Computed values

When V_Cd⁰ (site 5 of 6) in Cd6SSe4Te [Cm] (36-atom simulation cell) is calculated with HSE06, the calculated largest gap near EF is 1.403 eV and the calculated energy of the lowest unoccupied state relative to the highest occupied state is 0.000 eV.

When Cd substituting for Bi in BiInS3 [Pnma] (1 in 8) is calculated with optPBE-vdW, the calculated largest gap near EF is 1.666 eV and the calculated energy of the lowest unoccupied state relative to the highest occupied state is 0.000 eV. Experimentally, BiInS3 (Pnma) has a band gap of 1.3 eV (film, 500 nm, optical absorption).